First-principles data

LDA predicts that the (0001) surface plane of WPb2 [P6222] (7.6 Å thick layer) has a WF of 4.30 eV.

PBE gives the (0001) surface plane of hcp Cu [P63/mmc] (12.3 Å thick layer) a WF of 4.68 eV. Experiment gives Cu (Fm-3m) a work function of 4.65 eV (clean metal electrode).

PBE predicts that the (110) surface of TiNbSi4 [F222] (6.2 Å film) has a WF of 3.97 eV.

PBEsol predicts that a thin (110)-oriented layer of TiFeSb (ca. 8 Å thick) has a WF of 4.16 eV.

PBE gives a sheet of LuLaTe6 (remark: doubtful) a WF of 4.95 eV.

PBEsol gives the (10-10) surface of silver subfluoride (Ag2F) [P-3m1] (7.6 Å film) a WF of 4.93 eV.

RPBE predicts that the (0001) surface plane of 4H-Ge [P63/mmc] (hydrogen-terminated film, 20.0 Å thick) has a WF of 4.33 eV.

PBE+SOC gives Nb substituting for Ti in a sheet of ZrTiSe4 (25% Nb) a WF of 5.24 eV.

LDA gives the (11-20) surface plane of NbWC [P3m1] (4.6 Å thick layer) a WF of 3.59 eV.

r²SCAN predicts that the (010) surface of CSi4 [C2/m] (7.0 Å film) has a WF of 4.69 eV.

PBEsol predicts that the (010) surface plane of ZrTiSi4 [Amm2] (3.6 Å thick layer) has a WF of 4.37 eV.

PBE gives the (111) surface of L12 HfAl3 [Pm-3m] (11.7 Å film) a WF of 4.39 eV.

rev-vdW-DF2 gives the (11-20) surface of WC-type MoN [P-6m2] (7.1 Å film) a WF of 4.39 eV. In experiments on MoN (phase not stated), the work function is 5.33 eV (capacitor top electrode material).

rev-vdW-DF2 gives a sheet of 6R-TaS2 [R3m] (2 layers) (remark: doubtful) a WF of 5.25 eV. As measured, TaS2 (P63/mmc) has a work function of 5.6 eV.

PBE gives the (10-10) surface of WN [P63mc] (10.1 Å film) a WF of 4.84 eV. Experimentally, WN (phase not stated) has a work function of 5 eV.

PBEsol predicts that the (100) surface plane of LaMnAs [P4/nmm] (4.0 Å thick layer) has a WF of 2.85 eV.